DFT results

With PBE, we obtain for HfOHCl (Pmm2) a calculated VBM–CBM gap of 0.00 eV. Calculations on hexagonal Na₃Sb (P6₃/mmc) (under 2 GPa) with PBE+D3(BJ) yield a calculated VBM–CBM gap of 0.84 eV. As measured, Na3Sb (hexagonal, Na3As type, P63/mmc) has a band gap of 1.1 eV (n-type). With PBEsol, we obtain for ordered Sn₀.₁Si₀.₄Ge₀.₅ (I4̄m2) (remark: doubtful: the gap is so narrow that the bands may be crossed or inverted) a calculated VBM–CBM gap of 0.14 eV. Calculations on ordered Cs₀.₅Rb₀.₅Ga₃ (Cm) (+1.8% [010]/[100] shear strain) with PBE0@PBE (remark: doubtful: the k-points may have missed a band edge, or a crossing of bands) yield a calculated VBM–CBM gap of 1.09 eV. With PBEsol, we obtain for CsCl-type KCl a calculated VBM–CBM gap of 4.49 eV. As measured, KCl (phase not stated) has a band gap of 8.5 eV (77 K). With PBE, we obtain for orthorhombic tridymite (SiO₂) (C222₁) a calculated VBM–CBM gap of 6.17 eV. Experimentally, SiO2 (phase not stated) has a band gap of 9.0 eV (300 K). With HSE06, we obtain for Al2PAs (P-4m2) a calculated VBM–CBM gap of 2.15 eV. Calculations on KSrZrNbO₆ (P4/nmm) with LDA yield a calculated VBM–CBM gap of 0.97 eV. With GW (G0W0@PBE), we obtain for ordered W₀.₅Mo₀.₅Se₂ (P6̄m2) ((0001) biaxial strain, ε = +2.4%) (remark: doubtful) a calculated VBM–CBM gap of 1.87 eV. Experiment gives W0.5Mo0.5Se2 (monolayer, P63/mmc) an optical gap of 1.57 eV (monolayer, 300 K, photoluminescence). Calculations on ScBi2SbSe6 (R3m) with PBE+D3(BJ) yield a calculated VBM–CBM gap of 0.43 eV. With HSE06+D3(BJ)-ATM, we obtain for BiIn₃SeTe₅ (Cm) (remark: doubtful: the step to a band edge, which was taken from another method's bands, may not hold here) a calculated VBM–CBM gap of 0.00 eV. Calculations on MgZnO2 (R-3m) (+1.5% biaxial strain in the (0001) plane) with PBEsol yield a calculated VBM–CBM gap of 2.10 eV. Experimentally, MgZnO2 (alloy, P63mc) has a band gap of 4.5 eV (film). With PBEsol, we obtain for Ti₅V₃Si₈ (Cmmm) a calculated VBM–CBM gap of 0.00 eV. With TPSS, we obtain for Li₂CaSi (P4/mmm) (P4/mmm configuration, 33% heteroatomic pairs) a calculated VBM–CBM gap of 0.00 eV. With PBEsol, we obtain for PtNi₄CuAl₆ (Pm) (under uniaxial strain of +1.5% in the [010] direction, other dimensions fixed) a calculated VBM–CBM gap of 0.00 eV. Calculations on ordered AlAs₀.₅Sb₀.₅ (P3m1) (under uniaxial strain of +2% in the [0001] direction, other dimensions fixed) with r2SCAN yield a calculated VBM–CBM gap of 0.64 eV. With HSE06@PBE, we obtain for P-AuBr (-2.25% [100] uniaxial strain) a calculated VBM–CBM gap of 2.34 eV. With r2SCAN, we obtain for ordered NaBr₀.₇₅Cl₀.₂₅ (Pm3̄m) ((001) biaxial strain, ε = -1%) a calculated VBM–CBM gap of 5.29 eV. With PBE0@PBE, we obtain for HfPtS₄ (P2/m) ((100) biaxial strain, ε = -1%) a calculated VBM–CBM gap of 1.84 eV. With HSE03, we obtain for La₂ScAlO₆ (P4/mmm) (under 2.5 GPa) a calculated VBM–CBM gap of 4.10 eV. With r2SCAN+rVV10, we obtain for B2 MnPt (Pm-3m) (remark: not the ground state) a calculated VBM–CBM gap of 0.00 eV. Experimentally, MnPt (P4/mmm) has a band gap of 0 eV (metallic, no gap). Calculations on WTaIrPt (Pmm2) (under 12 GPa) with r2SCAN yield a calculated VBM–CBM gap of 0.00 eV. Calculations on SnSi3O8 (Cmmm) (Cmmm order) with PBE yield a calculated VBM–CBM gap of 3.40 eV. With SCAN, we obtain for Pb2Si3Ge5 (I-4m2) a calculated VBM–CBM gap of 0.00 eV. With revPBE, we obtain for ordered SrPd₂AsSb₀.₅P₀.₅ (P4mm) ((100) biaxial strain, ε = +2.4%) a calculated VBM–CBM gap of 0.00 eV. With r2SCAN, we obtain for PdSe (P42/m) (-2.4% uniaxial strain along [110]) a calculated VBM–CBM gap of 0.00 eV. In experiments on unstrained PdSe (P42/m), the band gap is 0.2 eV (thermal gap). With PBEsol, we obtain for Ni₅AgSn₂ (Amm2) a calculated VBM–CBM gap of 0.00 eV. Calculations on MgSnO2 (P4mm) (at 2 GPa) with r2SCAN+D3(BJ) yield a calculated VBM–CBM gap of 1.53 eV. Calculations on α-GeSe (Pnma) with GW (G0W0@PBEsol) yield a calculated VBM–CBM gap of 1.11 eV. Experimentally, it has a band gap of 1.2 eV (optical). Calculations on a two-dimensional crystal of LiBiCl₄ with PBEsol yield a calculated VBM–CBM gap of 2.79 eV. Calculations on ordered Sn₀.₇₅Ge₀.₂₅O (Cm) with HSE06@PBE yield a calculated VBM–CBM gap of 0.97 eV. Calculations on Ga₆AlN₇ (C2/m) with LDA yield a calculated VBM–CBM gap of 0.53 eV.